BaNi2GeP (Cmcm), no spin
functional: r²SCAN+rVV10
volume: 19.2 Å³ per atom

CaCu5-type Co₅Y
functional: r²SCAN
volume: 13.7 Å³ per atom
experimental value: volume = 14.06 Å³/atom (diffraction)

tetragonal actinium oxyiodide (P4/nmm, #129)
functional: rev-vdW-DF2
volume: 27.8 Å³ per atom

trigonal F₁₂Lu₃MnNa (P3, #143)
functional: r²SCAN
volume: 11.9 Å³ per atom

rhombohedral lithium thioantimonite (R3c, #161)
functional: r²SCAN
volume: 19.9 Å³ per atom

2H-LiS₂Ta (P6₃/mmc, #194)
functional: r²SCAN
volume: 15.7 Å³ per atom

orthorhombic Cu₂HfTe₄Tl₂ (Ibam, #72)
functional: r²SCAN+rVV10
volume: 29.3 Å³ per atom

NaMnSi2O6 (C2/c)
functional: r²SCAN+U+rVV10
volume: 10.5 Å³ per atom
experimental value: volume = 10.60 Å³/atom (diffraction)

rhombohedral sodium hexafluorophosphate (R3̄, #148)
functional: GGA-PBE
volume: 14.6 Å³ per atom
experimental value: NaPF6 (Fm-3m): volume = 13.79 Å³/atom (diffraction)

monoclinic CsF₆InRb₂ (Pc, #7)
functional: r²SCAN
volume: 20.6 Å³ per atom

Fe2GeS4 (Pmn21)
functional: r²SCAN
volume: 21.2 Å³ per atom

LuPaPt2 (Amm2)
functional: GGA-PBEsol
volume: 20.9 Å³ per atom